Simulation summary

Q: What does GGA-PBEsol give for Ge5Si (Imm2) (-0.75% biaxial strain in the (001) plane) (remark: without LO-TO splitting)?
A: The top zone-centre optical mode is 391 cm⁻¹.

Q: What does HSE06@PBE give for yttrium orthoaluminate (R-3c, rhombohedral) (biaxial ε_∥ = +2.25%, (0001) plane)?
A: The computed min. direct gap is 6.689 eV.

Task: estimate the CHGNet 0.3.0 (machine-learned potential) result for fergusonite lutetium tantalate (C2/c, monoclinic) (biaxial ε_∥ = -1.5%, (010) plane).
Answer: cell volume per atom 11.8 A^3/atom
In the lab, unstrained LuTaO4 (P2/c) shows a volume of 11.92 Å³/atom (diffraction).

Task: estimate the GGA-PBEsol result for ZrTi2PdSi4 (Pm, monoclinic).
Answer: cell volume per atom 15.2 A^3/atom

Task: estimate the RPBE+D3 result for Be2BiBr (P3m1) (on the lattice of Be2BiI).
Answer: density of states within about 0.2 eV of the Fermi energy 0.108 states/eV per atom

Q: What does GGA-PBE give for Pb2CdSeTe2 (I4mm, tetragonal) (biaxial ε_∥ = +3%, (001) plane)?
A: The strain energy per atom is 15.03 meV atom⁻¹ and the average in-plane stress (σ_xx + σ_yy)/2 (tensile > 0) is 2.401 GPa.

Task: estimate the GGA-PBE result for VNb2TaO8 (P2/m, monoclinic).
Answer: formation energy from the elements -2.55 eV/atom

Q: What does PW91 give for lithium tantalate (Cmcm, orthorhombic)?
A: The formation energy from the elements is -2.67 eV/atom.
Measurements on LiTaO3 (hexagonal, R3c) find a formation enthalpy of -1419.2 kJ/mol (298 K).

Q: What does GFN1-xTB (tight binding) give for Sn2PbSi5 (Pm, monoclinic) (biaxial ε_∥ = +2.4%, (001) plane)?
A: The strain energy per atom is 10.44 meV atom⁻¹ and the average in-plane stress (σ_xx + σ_yy)/2 (tensile > 0) is 2.630 GPa.

Q: What does GGA-PBEsol give for HfSc3N4 (Pm-3m)?
A: The cell volume per atom is 11.1 A^3/atom.

Q: What does PBE+D3 give for Bi6TeSe5 (P3m1, trigonal)?
A: The cell volume per atom is 30.8 A^3/atom.

Q: What does EAM (force field) give for B2 NiAl (Pm-3m)?
A: The ΔE (vs. P213 phase) is -115.7 meV atom⁻¹.